Calculated properties

When a neutral missing nitrogen atom (v_N) (site 1 of 2) in orthorhombic MgSiN2 (space group Pna21) (cell size N_atoms = 32) is calculated with GGA-PBE, the calculated largest Eg near the Fermi energy is 1.749 eV and the calculated E_LUMO − E_HOMO is 0.451 eV. Experiment gives undoped MgSiN2 (wurtzite-type superstructure, orthorhombic, Pna21) a band gap of 5.6 eV (powder, X-ray absorption and emission spectroscopy).
When a (1 1 0)-oriented surface of cubic SnLiMg (space group F-43m) (9.0 Å slab) is calculated with GGA-PBEsol, the WF is 3.83 eV.
We ran vdW-DF-cx on TiSiGe (space group F222) (remark: doubtful: it includes the strain energy of another functional's geometry) and found that its heat of formation is -0.52 eV atom⁻¹.
When neutral titanium on the strontium site (Ti_Sr) in tetragonal TiSrO3 (40-atom cell, chemical potentials of the pure elements) is calculated with SevenNet-l3i5+D3(BJ) (machine-learned potential), the energy of formation is 3.85 eV.
We ran GGA-PBE on a (1 1 0)-oriented surface of tetragonal GeO2 (9.4 Å slab) (remark: doubtful: it includes the strain energy of another functional's geometry) and found that its surface energy σ is 0.93 J/m2.
We ran GGA-PBE on tetragonal AlLiS2 (space group I-42d) and found that its atomic volume is 20.3 Å³/atom.
We ran GGA-PBE on CoAg (space group R-3m) and found that its net magnetic moment μ is 0.85 μB/atom.
We ran r²SCAN on neutral tin on the silicon site (Sn_Si) (site 1 of 2) in trigonal SnSi2Ge3 (space group P3m1) (cell size N_atoms = 24) and found that its mean outward displacement of first-shell atoms from the defect site is 0.152 Å and its maximum host-atom displacement Δr_max is 0.217 Å.